First-principles data

[PBEsol] Ga2BiSbO8 [Immm] (remark: without LO-TO splitting): highest phonon wavenumber at q = 0 (without LO–TO splitting) = 727 1/cm
[PBEsol] BaCaSbH [P63mc]: average volume per atom = 31.3 Å^3/atom
[r2SCAN] ZrNbSi₂Bi₂ [P4mm, no. 99], +2.4% axial strain along [001] at fixed cross-section: average nearest-neighbor distance = 2.805 Å, minimum distance from Si to its nearest neighbors = 2.665 Å, maximum distance from Si to its first-shell neighbors = 2.830 Å
[MACE-MPA-0+D3(BJ) (machine-learned potential)] Rb2SI4 [I4/mmm] (remark: without LO-TO splitting): highest phonon wavenumber at q = 0 (without LO–TO splitting) = 215 1/cm
[PBEsol+DMFT] Sc₄PtNi₂Ge [R3̄m, no. 166]: largest persistent d-electron local moment in the paramagnet = 0.100 Bohr magnetons, max. instantaneous d moment = 1.005 Bohr magnetons, mass enhancement m*/m = 1.141
[HSE06] NaBaCdAs [P4/nmm, no. 129]: calculated band gap Eg = 0.00 eV
[optB88-vdW] orthorhombic CrB, under +1.5% shear between [001] and [100]: calculated band gap Eg = 0.00 eV; vs observed: unstrained CrB (orthorhombic, Bf type, Cmcm): band gap = 0 eV (metallic, no gap)
[r2SCAN] FeNi₅ [Cmmm, no. 65], uniaxially strained by +1.5% along [001]: total magnetic moment per atom = 1.08 μB/atom
[r2SCAN+rVV10] CdSnO₂ [Pmn2₁, no. 31]: unit-cell edge length a = 3.265 Å, b = 11.29 Å, lattice parameter c = 3.352 Å, ρ_calc = 7.070 g/cm3, average nearest-neighbor distance = 2.247 Å, minimum distance from Sn to its nearest neighbors = 2.160 Å
[HSE06] GaAl6BN8 [P3m1], on the lattice of InAl6BN8: calculated band gap Eg = 4.56 eV
[HISS+SOC] Ti₄MoCo [Cmmm, no. 65]: average volume per atom = 15.0 Å^3/atom
[HSE06+D3(BJ)] C₂Cl₁₆Si₆ [P1̄, no. 2]: min. optical phonon freq. at Γ (imag. as negative) = 27.71 1/cm
[PBEsol] W₂Mo₃Ni [Pmmm, no. 47] (remark: without LO-TO splitting): highest phonon wavenumber at q = 0 (without LO–TO splitting) = 249 1/cm
[r2SCAN+rVV10] C₁₂H₂₄N₂S₂ [P1̄, no. 2], external pressure of 3 GPa: electron effective mass = 3.05 m_e
[revM06] LiCd2GaSe4 [I-4]: calculated smallest direct gap = 3.683 eV
[PBEsol0] Mg2Cd3S3Se2 [Imm2], +1% uniaxial strain along [001], other dimensions held: calculated band gap Eg = 2.86 eV
[optPBE-vdW] C₁₀Br₈N₂ [P2₁/c, no. 14], external pressure of 1 GPa: average volume per atom = 19.8 Å^3/atom
[AM05] Lu₂Cu₂SrPbSe₆ [Amm2, no. 38]: average volume per atom = 22.9 Å^3/atom
[MACE-MPA-0 (machine-learned potential)] HgMg₃S₂Te₂ [R3m, no. 160]: Hill-averaged shear modulus GH = 14.16 GPa, E_Hill = 38.19 GPa, C11 = 63.64 GPa, C12 = 32.72 GPa, C13 = 28.33 GPa, C33 = 72.21 GPa
[PET-MAD-S 1.6 (machine-learned potential)] RhGa [P2₁3, no. 198], biaxially strained by -1% in the (001) plane: average volume per atom = 13.9 Å^3/atom; vs observed: unstrained RhGa (Pm-3m): volume = 13.55 Å³/atom (diffraction)
[HSE06] Pd₄Ag₅ [Immm, no. 71], +3% (100) biaxial strain, out-of-plane dimension fixed: calculated band gap Eg = 0.00 eV
[HSE06@PBE] Cd₄SSeTe₂ [Fmm2, no. 42]: calculated band gap Eg = 1.26 eV
[SevenNet-l3i5 (machine-learned potential)] Mn₃Fe₃Co₂Ni₂ [P4mm, no. 99]: K0 = 205 GPa
[SevenNet-0 (machine-learned potential)] TiMoIr2Co4 [Amm2]: min. optical phonon freq. at Γ (imag. as negative) = 64.51 1/cm